DFT results

When AlB2-type ScB₂ is calculated with DFT (PBEsol), the volume is 9.8 Å³ per atom. Experiment gives it a volume of 10.08 Å³/atom (diffraction). When Ga4As3Sb (I-42m) is calculated with DFT (PBEsol), the bulk modulus is 64 GPa. We ran PET-OMat-S (machine-learned potential) on w-InN (-1.6% equibiaxial strain in (0001)) and found that its volume is 15.8 Å³ per atom. Measurements on unstrained InN (P63mc) find a volume of 15.39 Å³/atom (diffraction). We ran PW91 on ZrSiC₂ (P3m1) ([11-20] axis strained by +2.4%, remaining dimensions unchanged) (remark: doubtful) and found that its hole mass (harmonic mean over directions) is 0.335 m_e.